Computed values

| Formula | Space group | System | Theory | Remark | Result | measured |
|---|---|---|---|---|---|---|
| rhombohedral BaTiO3 | R3m | - | LDA | - | mean atomic volume 12.3 Å^3/atom | volume 12.83 Å³/atom (diffraction) |
| monoclinic magnesium sesquicarbide (010) surface | C2/m, no. 12 | 11.6 Å film | HSE06 | - | mean NN distance 1.684 Å; distance between the top and bottom atomic planes of the slab 9.500 Å; minimum atomic pair distance r_min 1.318 Å | - |
| tetragonal Sn2V5Ti | P-4m2, no. 115 | neutral v_{V} (next to 2 Ti), 32-atom cell | PBEsol | - | average DOS within approximately ±0.4 eV of the Fermi level 1.285 states/eV per atom | - |
| hexagonal Al3PtY3Si2 (10-10) surface | P-62m, no. 189 | 17.8 Å film | HSE12 | - | average DOS within approximately ±0.2 eV of the Fermi level 0.219 states/eV per atom | - |
| Ta4Nb5Rh | P4/mmm | - | PBEsol | - | minimum optical phonon frequency ω_min at the Γ point (imaginary modes negative) 39.49 cm^-1 | - |
| stannite-type SnHgCu2S4 | - | Ni_{Hg}, 1 in 4 | TM | doubtful: the moment doesn't fit the electron count, so bands are partly filled on this k-mesh | total spin moment m_s of the cell 1.577 Bohr magnetons; highest spin moment of any atom 0.970 Bohr magnetons | - |
| trigonal Ga2Pd2ScLa (10-10) surface | P-3m1, no. 164 | 7.7 Å film | HSE06 | doubtful: it includes the strain energy of another functional's geometry | surface energy γ 1.34 J/m^2 | - |
| monoclinic PtCoSe4 | C2/m, no. 12 | - | rev-vdW-DF2 | - | computed band gap 0.00 eV | - |
| monoclinic calcium hexafluorotitanate (010) surface | C2/m, no. 12 | 11.6 Å film | SCAN+rVV10 | doubtful: it includes the strain energy of another functional's geometry | surface energy γ 0.62 J/m^2 | - |
| tetragonal Zn2Pd9W | P4/mmm, no. 123 | - | MS-PBEl | - | average DOS within approximately ±0.4 eV of the Fermi level 0.668 states/eV per atom | - |
| monoclinic Co2Fe8Si | C2/m, no. 12 | - | HSEsol | - | computed band gap 0.00 eV | - |
| monoclinic ZnCaP (110) surface | C2/m, no. 12 | 14.9 Å film | AM05 | - | work function 3.10 eV | - |
| SnS | P4/nmm | (001) surface, 23.0 Å film | HSE06 | - | computed band gap 1.03 eV | bulk SnS (α, herzenbergite): band gap 1.1 eV (bulk) |
| monoclinic SnGe2STe2 | Pm, no. 6 | P_{S} (next to 4 Ge and 2 Sn), 1 in 4 | r2SCAN | - | cell parameter a 7.300 Å; lattice constant b 4.073 Å; cell parameter along the c axis 11.00 Å; ⟨d⟩ from the doped site to its 6 NNs 2.794 Å; ΔV_atom/V_atom -4.659 % | - |
| monoclinic Al2GaP2Sb (010) surface | Cm, no. 8 | 6.0 Å film | r2SCAN | - | conduction band minimum below the vacuum level 4.94 eV | - |
| orthorhombic Na2CsF3 | Immm, no. 71 | - | SevenNet-l3i5 (machine-learned potential) | without LO-TO splitting | highest phonon wavenumber at q = 0 (without LO–TO splitting) 273 cm^-1 | - |
| Sr2TaNbO6 | P4/mmm | neutral O vacancy (next to 1 Nb and 1 Ta), 30-atom cell | r²SCAN+rVV10 | - | average DOS within approximately ±0.4 eV of the Fermi level 0.246 states/eV per atom | - |
| orthorhombic W2NbTiN4 | Amm2, no. 38 | neutral V_{W} (site 2 of 2), 24-atom cell, from the pure elements | r2SCAN | - | formation energy 0.32 eV | - |
| tetragonal IrHf2 (001) surface | I4/mmm, no. 139 | 10.4 Å film | MACE-MPA-0 (machine-learned potential) | - | surface energy γ 1.75 J/m^2 | - |
| rutile magnesium fluoride (110) surface | P42/mnm, no. 136 | 9.8 Å film | HISS | - | conduction band minimum below the vacuum level 2.00 eV | - |
| Sr2AgBi | Fm-3m | (110) surface, 5.6 Å film | HSE06 | doubtful: it includes the strain energy of another functional's geometry | surface energy γ 0.52 J/m^2 | - |
| rhombohedral In2IrBa (11-20) surface | R3m, no. 160 | 4.7 Å film | PBEsol | - | work function 2.61 eV | - |
| monoclinic PbCo2La2Ge3Si2 | C2, no. 5 | - | PBEsol | - | mean atomic volume 18.7 Å^3/atom | - |
| orthorhombic AlTi3C | Cmcm, no. 63 | neutral V_{Ti} (15-fold site), 30-atom cell | HSE06 | - | average DOS within approximately ±0.4 eV of the Fermi level 0.500 states/eV per atom | - |
| rhombohedral boron subphosphide | R-3m, no. 166 | - | PBEsol | - | effective mass of electrons 0.37 m_0 | - |
| trigonal Al6Ni3Pt (11-20) surface | P3m1, no. 156 | 4.1 Å film | PBEsol | - | average DOS within approximately ±0.2 eV of the Fermi level 0.747 states/eV per atom | - |
| cubic RhRuMgSi (110) surface | F-43m, no. 216 | 10.5 Å film | r2SCAN | - | average DOS within approximately ±0.2 eV of the Fermi level 0.424 states/eV per atom | - |
| Cr2Pt6B | Fm-3m | (111) surface, 4.6 Å film | r2SCAN | - | computed band gap 0.00 eV | - |
| Fe2Ga3 | P-3m1 | (0001) surface, 4.9 Å film | HSEsol | - | net spin moment 0.86 μB/atom | - |
| hexagonal Cu4Hf3Si2 | P-62m, no. 189 | Ag_{Cu} (12-fold site), 1 in 12 | vdW-DF2 | doubtful: it includes the strain energy of another functional's geometry | energy of substitution 0.75 eV | - |
| tetragonal SnZrHf2O8 | P-42m, no. 111 | - | r2SCAN | - | compression modulus 232 GPa | - |
| hexagonal SnGaMg14 | P-6m2, no. 187 | neutral Ga_{Mg} (next to 2 Ga and 10 Mg), 32-atom cell, from the pure elements | LDA | doubtful: it includes the strain energy of another functional's geometry | formation energy -0.07 eV | - |